Crystal, Symmetry, System, Theory, Remark, Result, measured
Ga3BO6, Pnma, temperature: 300, Boltzmann equation in r2SCAN, -, "r2SCAN BTE lattice thermal conductivity at room temperature, averaged over x, y and z 5.31 W/m·K; lattice thermal conductivity along the least conductive direction at room temperature (r2SCAN) 4.67 W/m·K; lattice thermal conductivity anisotropy ratio κ_max/κ_min at room temperature (BTE, r2SCAN) 1.31; ⟨Γ/ω⟩ (phonon BTE, r2SCAN, 300 K) 1.93 %; off-diagonal fraction κ_OD/κ_L at room temperature (BTE, r2SCAN) 10.39 %", -
PdMgTe, "F4̄3m, #216", temperature: 300, Boltzmann equation in r2SCAN, "without scattering by electrons; metallic, and in good metals electrons carry most of the heat; the lattice part leaves out scattering by electrons, so may be too high", "r2SCAN BTE lattice thermal conductivity at room temperature, averaged over x, y and z 4.79 W/m·K; κ_lat along the lowest-conductivity axis (T = 300 K, BTE, r²SCAN) 4.79 W/m·K; lattice thermal conductivity anisotropy ratio κ_max/κ_min at room temperature (BTE, r2SCAN) 1.00", -
zinc-blende ZnS, -, temperature: 300, Boltzmann equation in r2SCAN+rVV10, -, "r2SCAN BTE lattice thermal conductivity at room temperature, averaged over x, y and z 38.61 W/m·K; κ_lat along the lowest-conductivity axis (T = 300 K, BTE, r²SCAN) 38.61 W/m·K; lattice thermal conductivity anisotropy ratio κ_max/κ_min at room temperature (BTE, r2SCAN) 1.00; ⟨Γ/ω⟩ (phonon BTE, r2SCAN, 300 K) 1.53 %; off-diagonal fraction κ_OD/κ_L at room temperature (BTE, r2SCAN) 1.14 %", thermal conductivity = 27 W/(m K) (m-ZnS grade)
AgZnInSe3, C2221, temperature: 300, Boltzmann equation in r2SCAN+rVV10, -, "r2SCAN BTE lattice thermal conductivity at room temperature, averaged over x, y and z 0.88 W/m·K; κ_lat along the lowest-conductivity axis (T = 300 K, BTE, r²SCAN) 0.73 W/m·K; lattice thermal conductivity anisotropy ratio κ_max/κ_min at room temperature (BTE, r2SCAN) 1.39; average frequency-normalised phonon broadening at room temperature from r2SCAN including dispersion interactions 4.5 %; coherence fraction κ_C/(κ_P + κ_C) at room temperature in vdW-corrected r2SCAN 17.15 %", -
ZnNa₂SiO₄, "Pc, #7", temperature: 300, Boltzmann equation in r2SCAN, -, "r2SCAN BTE lattice thermal conductivity at room temperature, averaged over x, y and z 5.31 W/m·K; κ_lat along the lowest-conductivity axis (T = 300 K, BTE, r²SCAN) 4.15 W/m·K; lattice thermal conductivity anisotropy ratio κ_max/κ_min at room temperature (BTE, r2SCAN) 1.60; ⟨Γ/ω⟩ (phonon BTE, r2SCAN, 300 K) 2.58 %; off-diagonal fraction κ_OD/κ_L at room temperature (BTE, r2SCAN) 6.74 %", -
ordered Mg₀.₈Zn₀.₂Se, "Cmc2₁, #36", temperature: 300, Boltzmann equation in r2SCAN, -, "r2SCAN BTE lattice thermal conductivity at room temperature, averaged over x, y and z 12.06 W/m·K; κ_lat along the lowest-conductivity axis (T = 300 K, BTE, r²SCAN) 10.34 W/m·K; lattice thermal conductivity anisotropy ratio κ_max/κ_min at room temperature (BTE, r2SCAN) 1.35; mean relative phonon linewidth at room temperature (r2SCAN) 0.8 %; off-diagonal fraction κ_OD/κ_L at room temperature (BTE, r2SCAN) 1.84 %", -
chalcopyrite GaCuTe₂, -, "temperature: 300, grain: 20", Boltzmann equation in r2SCAN, -, "r2SCAN BTE lattice thermal conductivity at room temperature, averaged over x, y and z 11.87 W/m·K; κ_lat along the lowest-conductivity axis (T = 300 K, BTE, r²SCAN) 11.87 W/m·K; lattice thermal conductivity anisotropy ratio κ_max/κ_min at room temperature (BTE, r2SCAN) 1.00; ⟨Γ/ω⟩ (phonon BTE, r2SCAN, 300 K) 1.03 %; off-diagonal fraction κ_OD/κ_L at room temperature (BTE, r2SCAN) 1.26 %; direction-averaged κ_L (r2SCAN, 300 K, 20 nm grains) 2.53 W/m·K", thermal conductivity = 0.064 W/(cm K) (chalcopyrite)
NbAlO₄, "P2/c, #13", temperature: 300, Boltzmann equation in r2SCAN, -, "r2SCAN BTE lattice thermal conductivity at room temperature, averaged over x, y and z 10.13 W/m·K; lattice thermal conductivity along the least conductive direction at room temperature (r2SCAN) 6.80 W/m·K; lattice thermal conductivity anisotropy ratio κ_max/κ_min at room temperature (BTE, r2SCAN) 1.88; ⟨Γ/ω⟩ (phonon BTE, r2SCAN, 300 K) 1.57 %; off-diagonal fraction κ_OD/κ_L at room temperature (BTE, r2SCAN) 5.23 %", "NbAlO4 (C2/m): thermal conductivity = 2 W/(m K) (polycrystal, 90.6% dense, 298 K, laser flash with DSC heat capacity)"
AlAsO₃, "Pnma, #62", temperature: 300, Boltzmann equation in r2SCAN, -, "r2SCAN BTE lattice thermal conductivity at room temperature, averaged over x, y and z 5.45 W/m·K; lattice thermal conductivity along the least conductive direction at room temperature (r2SCAN) 4.99 W/m·K; lattice thermal conductivity anisotropy ratio κ_max/κ_min at room temperature (BTE, r2SCAN) 1.17; ⟨Γ/ω⟩ (phonon BTE, r2SCAN, 300 K) 3.08 %; off-diagonal fraction κ_OD/κ_L at room temperature (BTE, r2SCAN) 12.00 %", -
GaMgAgTe₃, "C222₁, #20", "temperature: 300, grain: 20", Boltzmann equation in r2SCAN, -, "r2SCAN BTE lattice thermal conductivity at room temperature, averaged over x, y and z 1.90 W/m·K; κ_lat along the lowest-conductivity axis (T = 300 K, BTE, r²SCAN) 1.62 W/m·K; lattice thermal conductivity anisotropy ratio κ_max/κ_min at room temperature (BTE, r2SCAN) 1.34; ⟨Γ/ω⟩ (phonon BTE, r2SCAN, 300 K) 2.22 %; off-diagonal fraction κ_OD/κ_L at room temperature (BTE, r2SCAN) 4.79 %; direction-averaged κ_L (r2SCAN, 300 K, 20 nm grains) 0.655 W/m·K", -
PdSr₂O₃, "C2/c, #15", "temperature: 300, grain: 20", Boltzmann equation in r2SCAN, -, "r2SCAN BTE lattice thermal conductivity at room temperature, averaged over x, y and z 2.08 W/m·K; κ_lat along the lowest-conductivity axis (T = 300 K, BTE, r²SCAN) 1.83 W/m·K; lattice thermal conductivity anisotropy ratio κ_max/κ_min at room temperature (BTE, r2SCAN) 1.26; ⟨Γ/ω⟩ (phonon BTE, r2SCAN, 300 K) 5.41 %; off-diagonal fraction κ_OD/κ_L at room temperature (BTE, r2SCAN) 18.57 %; direction-averaged κ_L (r2SCAN, 300 K, 20 nm grains) 1.63 W/m·K", -
CuPt-ordered GaAlAs2, R3m, -, Boltzmann equation in r2SCAN, -, "r2SCAN BTE lattice thermal conductivity at room temperature, averaged over x, y and z 43.91 W/m·K; κ_lat along the lowest-conductivity axis (T = 300 K, BTE, r²SCAN) 39.22 W/m·K; lattice thermal conductivity anisotropy ratio κ_max/κ_min at room temperature (BTE, r2SCAN) 1.18; ⟨Γ/ω⟩ (phonon BTE, r2SCAN, 300 K) 0.31 %; off-diagonal fraction κ_OD/κ_L at room temperature (BTE, r2SCAN) 0.15 %", "Al0.5Ga0.5As (alloy, F-43m): thermal conductivity = 11 W/(m K) (alloy)"
ordered Cu₂Cd₀.₅Zn₀.₅SnS₄, "P4̄2m, #111", -, Boltzmann equation in r2SCAN, -, "r2SCAN BTE lattice thermal conductivity at room temperature, averaged over x, y and z 6.94 W/m·K; κ_lat along the lowest-conductivity axis (T = 300 K, BTE, r²SCAN) 5.97 W/m·K; lattice thermal conductivity anisotropy ratio κ_max/κ_min at room temperature (BTE, r2SCAN) 1.24; ⟨Γ/ω⟩ (phonon BTE, r2SCAN, 300 K) 2.03 %; off-diagonal fraction κ_OD/κ_L at room temperature (BTE, r2SCAN) 3.18 %", -
Al₃Mg₂KSi₂O₁₀F₂, "C2, #5", "temperature: 300, grain: 20", Boltzmann equation in r2SCAN, -, "r2SCAN BTE lattice thermal conductivity at room temperature, averaged over x, y and z 5.54 W/m·K; κ_lat along the lowest-conductivity axis (T = 300 K, BTE, r²SCAN) 1.15 W/m·K; lattice thermal conductivity anisotropy ratio κ_max/κ_min at room temperature (BTE, r2SCAN) 6.88; ⟨Γ/ω⟩ (phonon BTE, r2SCAN, 300 K) 1.50 %; off-diagonal fraction κ_OD/κ_L at room temperature (BTE, r2SCAN) 8.11 %; direction-averaged κ_L (r2SCAN, 300 K, 20 nm grains) 2.95 W/m·K", -
AlGa₂N₃, "Cmc2₁, #36", temperature: 300, Boltzmann equation in r2SCAN, -, "r2SCAN BTE lattice thermal conductivity at room temperature, averaged over x, y and z 119.50 W/m·K; κ_lat along the lowest-conductivity axis (T = 300 K, BTE, r²SCAN) 112.61 W/m·K; lattice thermal conductivity anisotropy ratio κ_max/κ_min at room temperature (BTE, r2SCAN) 1.13; ⟨Γ/ω⟩ (phonon BTE, r2SCAN, 300 K) 0.32 %; off-diagonal fraction κ_OD/κ_L at room temperature (BTE, r2SCAN) 0.10 %", -
Sr3AlO4F, I4/mcm, -, Boltzmann equation in r2SCAN, -, "r2SCAN BTE lattice thermal conductivity at room temperature, averaged over x, y and z 1.87 W/m·K; κ_lat along the lowest-conductivity axis (T = 300 K, BTE, r²SCAN) 1.77 W/m·K; lattice thermal conductivity anisotropy ratio κ_max/κ_min at room temperature (BTE, r2SCAN) 1.09; ⟨Γ/ω⟩ (phonon BTE, r2SCAN, 300 K) 5.56 %; off-diagonal fraction κ_OD/κ_L at room temperature (BTE, r2SCAN) 25.77 %", -
Sn₂Sr₃O₇, "Cmc2₁, #36", temperature: 300, Boltzmann equation in r2SCAN, -, "r2SCAN BTE lattice thermal conductivity at room temperature, averaged over x, y and z 2.50 W/m·K; κ_lat along the lowest-conductivity axis (T = 300 K, BTE, r²SCAN) 2.09 W/m·K; lattice thermal conductivity anisotropy ratio κ_max/κ_min at room temperature (BTE, r2SCAN) 1.38; mean relative phonon linewidth at room temperature (r2SCAN) 3.6 %; wave-like tunneling fraction of the lattice thermal conductivity at room temperature calculated with r2SCAN 22.66 %", -
YSb₃Se₆, "P2₁/m, #11", temperature: 300, Boltzmann equation in r2SCAN+rVV10, -, "r2SCAN BTE lattice thermal conductivity at room temperature, averaged over x, y and z 1.25 W/m·K; lattice thermal conductivity along the least conductive direction at room temperature (dispersion-corrected r2SCAN) 0.61 W/m·K; maximum-to-minimum directional phonon thermal conductivity ratio at room temperature from vdW-corrected r²SCAN 3.83; average frequency-normalised phonon broadening at room temperature from r2SCAN including dispersion interactions 3.7 %; off-diagonal fraction κ_OD/κ_L at room temperature (BTE, r2SCAN) 19.09 %", -
GaInMgTe₄, "I4̄, #82", temperature: 300, Boltzmann equation in r2SCAN, -, "r2SCAN BTE lattice thermal conductivity at room temperature, averaged over x, y and z 4.79 W/m·K; lattice thermal conductivity along the least conductive direction at room temperature (r2SCAN) 3.14 W/m·K; κ_L,max/κ_L,min (r2SCAN, 300 K) 1.79; mean relative phonon linewidth at room temperature (r2SCAN) 0.9 %; off-diagonal fraction κ_OD/κ_L at room temperature (BTE, r2SCAN) 1.00 %", -
MgCd3S4, I-42m, temperature: 300, Boltzmann equation in r2SCAN, -, "r2SCAN BTE lattice thermal conductivity at room temperature, averaged over x, y and z 8.28 W/m·K; lattice thermal conductivity along the least conductive direction at room temperature (r2SCAN) 7.94 W/m·K; lattice thermal conductivity anisotropy ratio κ_max/κ_min at room temperature (BTE, r2SCAN) 1.06; ⟨Γ/ω⟩ (phonon BTE, r2SCAN, 300 K) 1.35 %; off-diagonal fraction κ_OD/κ_L at room temperature (BTE, r2SCAN) 1.21 %", -
GaZnAgS₃, "I4̄2d, #122", "temperature: 300, grain: 20", Boltzmann equation in r2SCAN, -, "r2SCAN BTE lattice thermal conductivity at room temperature, averaged over x, y and z 2.09 W/m·K; κ_lat along the lowest-conductivity axis (T = 300 K, BTE, r²SCAN) 2.06 W/m·K; lattice thermal conductivity anisotropy ratio κ_max/κ_min at room temperature (BTE, r2SCAN) 1.04; ⟨Γ/ω⟩ (phonon BTE, r2SCAN, 300 K) 2.08 %; off-diagonal fraction κ_OD/κ_L at room temperature (BTE, r2SCAN) 9.76 %; direction-averaged κ_L (r2SCAN, 300 K, 20 nm grains) 0.9 W/m·K", -
ordered CdSe₀.₅S₀.₅, "Pna2₁, #33", temperature: 300, Boltzmann equation in r2SCAN, -, "r2SCAN BTE lattice thermal conductivity at room temperature, averaged over x, y and z 6.77 W/m·K; κ_lat along the lowest-conductivity axis (T = 300 K, BTE, r²SCAN) 6.05 W/m·K; lattice thermal conductivity anisotropy ratio κ_max/κ_min at room temperature (BTE, r2SCAN) 1.21; ⟨Γ/ω⟩ (phonon BTE, r2SCAN, 300 K) 2.23 %; off-diagonal fraction κ_OD/κ_L at room temperature (BTE, r2SCAN) 1.86 %", -
larnite (Ca₂SiO₄), -, temperature: 300, Boltzmann equation in r2SCAN, -, "r2SCAN BTE lattice thermal conductivity at room temperature, averaged over x, y and z 2.87 W/m·K; lattice thermal conductivity along the least conductive direction at room temperature (r2SCAN) 2.56 W/m·K; lattice thermal conductivity anisotropy ratio κ_max/κ_min at room temperature (BTE, r2SCAN) 1.31; ⟨Γ/ω⟩ (phonon BTE, r2SCAN, 300 K) 2.71 %; off-diagonal fraction κ_OD/κ_L at room temperature (BTE, r2SCAN) 23.71 %", -
Bi₂TeS₂, "Pnma, #62", temperature: 300, Boltzmann equation in r2SCAN+rVV10, -, "r2SCAN BTE lattice thermal conductivity at room temperature, averaged over x, y and z 1.06 W/m·K; average frequency-normalised phonon broadening at room temperature from r2SCAN including dispersion interactions 4.0 %", -
Ga₂ZnGeN₄, "Pmn2₁, #31", temperature: 300, Boltzmann equation in r2SCAN, -, "r2SCAN BTE lattice thermal conductivity at room temperature, averaged over x, y and z 92.56 W/m·K; κ_lat along the lowest-conductivity axis (T = 300 K, BTE, r²SCAN) 89.18 W/m·K; lattice thermal conductivity anisotropy ratio κ_max/κ_min at room temperature (BTE, r2SCAN) 1.10; mean relative phonon linewidth at room temperature (r2SCAN) 0.4 %; off-diagonal fraction κ_OD/κ_L at room temperature (BTE, r2SCAN) 0.25 %", -
GeMoO₄, "C2/m, #12", temperature: 300, Boltzmann equation in r2SCAN, without scattering by electrons, "r2SCAN BTE lattice thermal conductivity at room temperature, averaged over x, y and z 30.66 W/m·K; κ_lat along the lowest-conductivity axis (T = 300 K, BTE, r²SCAN) 25.31 W/m·K; lattice thermal conductivity anisotropy ratio κ_max/κ_min at room temperature (BTE, r2SCAN) 1.39", -
Sn₂Ca₆NF, "Fm3̄m, #225", "temperature: 300, grain: 20", Boltzmann equation in r2SCAN, -, "r2SCAN BTE lattice thermal conductivity at room temperature, averaged over x, y and z 3.48 W/m·K; κ_lat along the lowest-conductivity axis (T = 300 K, BTE, r²SCAN) 3.48 W/m·K; lattice thermal conductivity anisotropy ratio κ_max/κ_min at room temperature (BTE, r2SCAN) 1.00; ⟨Γ/ω⟩ (phonon BTE, r2SCAN, 300 K) 2.47 %; off-diagonal fraction κ_OD/κ_L at room temperature (BTE, r2SCAN) 8.43 %; direction-averaged κ_L (r2SCAN, phonon BTE, 300 K, grain size 20 nm) 1.96 W/m·K", -
InGeTe3, R-3, temperature: 300, Boltzmann equation in r2SCAN+rVV10, -, "r2SCAN BTE lattice thermal conductivity at room temperature, averaged over x, y and z 1.75 W/m·K; κ_lat along the lowest-conductivity axis (T = 300 K, BTE, r²SCAN) 0.71 W/m·K; lattice thermal conductivity anisotropy ratio κ_max/κ_min at room temperature (BTE, r2SCAN) 3.21; ⟨Γ/ω⟩ (phonon BTE, r2SCAN, 300 K) 2.63 %; off-diagonal fraction κ_OD/κ_L at room temperature (BTE, r2SCAN) 5.79 %", "thermal conductivity = 0.78 W/(m K) (polycrystal, 295 K, laser flash with Dulong-Petit heat capacity)"
CaMg3(CO3)4, R-3, temperature: 300, Boltzmann equation in r2SCAN, -, "r2SCAN BTE lattice thermal conductivity at room temperature, averaged over x, y and z 6.94 W/m·K; κ_lat along the lowest-conductivity axis (T = 300 K, BTE, r²SCAN) 6.15 W/m·K; lattice thermal conductivity anisotropy ratio κ_max/κ_min at room temperature (BTE, r2SCAN) 1.19; mean relative phonon linewidth at room temperature (r2SCAN) 1.5 %; wave-like tunneling fraction of the lattice thermal conductivity at room temperature calculated with r2SCAN 8.09 %", -
V₂SiO₅, "P1̄, #2", "temperature: 300, grain: 20", Boltzmann equation in r2SCAN, without scattering by spins, "r2SCAN BTE lattice thermal conductivity at room temperature, averaged over x, y and z 13.29 W/m·K; κ_lat along the lowest-conductivity axis (T = 300 K, BTE, r²SCAN) 12.12 W/m·K; lattice thermal conductivity anisotropy ratio κ_max/κ_min at room temperature (BTE, r2SCAN) 1.21; direction-averaged κ_L (r2SCAN, 300 K, 20 nm grains) 4.08 W/m·K", -
wurtzite-stannite HgCu₂SiS₄, -, -, Boltzmann equation in r2SCAN, -, "r2SCAN BTE lattice thermal conductivity at room temperature, averaged over x, y and z 1.48 W/m·K; κ_lat along the lowest-conductivity axis (T = 300 K, BTE, r²SCAN) 1.18 W/m·K; lattice thermal conductivity anisotropy ratio κ_max/κ_min at room temperature (BTE, r2SCAN) 1.44; ⟨Γ/ω⟩ (phonon BTE, r2SCAN, 300 K) 4.07 %; off-diagonal fraction κ_OD/κ_L at room temperature (BTE, r2SCAN) 9.87 %", -
CdBi₄Se₇, "P2₁/m, #11", temperature: 300, Boltzmann equation in r2SCAN+rVV10, -, "r2SCAN BTE lattice thermal conductivity at room temperature, averaged over x, y and z 0.57 W/m·K; κ_lat along the lowest-conductivity axis (T = 300 K, BTE, r²SCAN) 0.34 W/m·K; lattice thermal conductivity anisotropy ratio κ_max/κ_min at room temperature (BTE, r2SCAN) 2.51; ⟨Γ/ω⟩ (phonon BTE, r2SCAN, 300 K) 7.58 %; off-diagonal fraction κ_OD/κ_L at room temperature (BTE, r2SCAN) 48.36 %", -